formula & symmetry & system & theory & calculated VBM–CBM gap [eV] & measured \\
\hline
indium niobate & Cmmm & +2% biaxial strain in the (001) plane, other dimensions held & HSE06@PBE & 3.9 & - \\
Al4 As1 Sb3 & Cmmm & at 6 GPa & GGA-PBEsol & 0.0 & - \\
La5 Pb3 & P6$_{3}$/mcm & +2.4% biaxial strain in the (0001) plane & revPBE & 0.0 & - \\
TaN & P63/mmc & -1.5% biaxial strain in the (0001) plane & r2SCAN+rVV10 & 0.0 & unstrained TaN (ε, hexagonal B35): band gap = 0 eV (a metal, no gap) \\
digallium triselenide & P6$_{1}$22 & at 6 GPa & HSE06@PBE & 1.9 & Ga2Se3 (Cc) at ambient pressure: band gap = 2.28 eV (optical absorption edge) \\
Ge2 In1 Sb1 Te5 & P3m1 & - & HSE03 & 0.3 & - \\
scheelite-type bismuth(III) arsenate & - & -1% biaxial strain in the (001) plane & GGA-PBE & 2.8 & - \\
Ge1 Li2 O6 Te1 & R3 & on the lattice of Li2ZrTeO6 & revTPSS & 1.1 & unstrained Ge1 Li2 O6 Te1 (R3): band gap = 4.65 eV (powder, diffuse reflectance) \\
Hf1 S2 Se2 Ti1 & - & two-dimensional crystal & PBEsol+SOC & 0.0 & - \\
Hf4 O7 S1 & P1 & +1% uniaxial strain along [010] & GGA-PBE & 3.3 & - \\
Hf1 N2 W1 & P$\bar{6}$ & +2.4% biaxial strain in the (0001) plane, other dimensions held & GGA-PBE & 0.0 & - \\
O8 Pb1 Ru3 & C2/m & - & WC & 0.0 & - \\
Mo1 Te4 W1 & P$\bar{6}$m2 & - & GW (G0W0 from PBEsol) & 1.0 & - \\
defect chalcopyrite CdGa2Te4 & I-4 & +2.4% biaxial strain in the (001) plane & r2SCAN+D3(BJ) & 1.6 & - \\
K1 La1 O6 Ti2 & Amm2 & - & mBJ & 3.0 & - \\
MnNb2O6 & P42/mnm & on the lattice of MgNb2O6 & HSE & 1.7 & - \\